Simulation summary

HfTi2N3 (space group P-3m1), -1.5% uniaxial strain along [0001] by PBE → volume 10.3 Å³/atom
ordered Rb₀.₅K₀.₅Br₀.₅I₀.₅ (space group P4/mmm) by PBE → hole mass (harmonic mean over directions) 1.297 m_e, shear modulus (Hill average) 5.90 GPa, Young's modulus (Hill average) 15.02 GPa, elastic constant C11 19.20 GPa, elastic constant C12 10.93 GPa
ordered W₀.₅Mo₀.₅SSe (space group P3m1), +1% uniaxial strain along [11-20] by PBE+D3(BJ) → lattice constant a 3.217 Å, lattice constant c 24.82 Å, density 7.448 g/cm³, mean distance to the nearest neighbour 2.456 Å, shortest distance from Mo to its first shell of neighbours 2.403 Å, longest distance from Mo to its first shell of neighbours 2.528 Å
Bi₂Al₄O₉ (space group Pbam), +2.25% shear strain between [001] and [010] by PBEsol → energy relative to the unstrained cell 1.546 meV/atom, shear stress 1.833 GPa
Ru₂PtPd₂Ni₃ (space group Pmm2) by PBEsol → formation energy 0.17 eV/atom
ScAu₂ (space group I4/mmm) by PBEsol → density of states within about 0.2 eV of the Fermi level 0.350 states/eV per atom, mean Fermi velocity 5.813 10⁵ m/s, melting point 1717 K [measured: melting point 1865 K (polycrystal, high-temperature DTA)]
Sr₂CuO₃ (space group Immm), +1.5% uniaxial strain along [010], other dimensions held by PBE → density of states within about 0.2 eV of the Fermi level 0.122 states/eV per atom, energy relative to the unstrained cell 1.567 meV/atom
ordered SnCd₀.₅Zn₀.₅O₂ (space group Cm) by PBEsol → electron effective mass 0.30 m_e